* HgBe3S3Se (space group P3m1): DFT-HSE06 computed bandgap 2.18 eV
* WMoSe4 (space group P-6m2), +0.8% biaxial strain in the (0001) plane: GFN1-xTB (tight binding) electron effective mass 1.00 m_e
* ScGeSbTe4 (space group R3m): DFT (LDA) (remark: doubtful) density of electronic states g(E) within roughly 0.2 eV on either side of the Fermi level 0.078 states/eV per atom
* RuNbO4 (space group Cmmm): vdW-DF-C09 (remark: doubtful: it includes the strain energy of another functional's geometry) formation enthalpy -2.04 eV/atom
* B2 CsI: DFT (LDA) (remark: without LO-TO splitting) highest phonon wavenumber at q = 0 (without LO–TO splitting) 68 cm⁻¹; vs observed: highest zone-centre phonon 63.7 cm⁻¹ (give or take 1.7)
* Li2FeNiO4 (space group I-4m2), (110)-plane biaxial strain: +0.8%: vdW-DF-cx net magnetic moment μ 0.43 μ_B/atom
* NbTi3C4 (space group Pmmm), +2.4% biaxial strain in the (001) plane, other dimensions held: GFN1-xTB (tight binding) E_strained − E_unstrained 20.22 meV/atom, average in-plane stress (tensile positive) 13.40 GPa
* Pd3In (space group Pm-3m): revPBE formation enthalpy -0.42 eV/atom; vs observed: Pd3In (I4/mmm): formation enthalpy -212.6 kJ/mol (powder, 320 K, liquid-tin solution calorimetry)